Calculated properties

Ca3Ni6Si2 (space group Im-3m)
functional: r2SCAN
theoretical energy band gap: 0.00 eV

LaOBr (space group P4/nmm), based on the r2SCAN crystal structure
functional: G₀W₀@r²SCAN
theoretical energy band gap: 6.20 eV
measured: band gap 5.35 eV (powder, diffuse reflectance)